* monoclinic C₂H₁₀N₂OS₃W (P2₁/c, monoclinic): r²SCAN+rVV10 volume per atom 11.3 Å^3/atom [measured: volume = 11.75 Å³/atom (293 K, diffraction)]
* tetragonal Co₂CaAsP (I4mm, tetragonal): r2SCAN saturation magnetisation μ_0M_s 0.23 T, spin polarisation P(EF) 21 %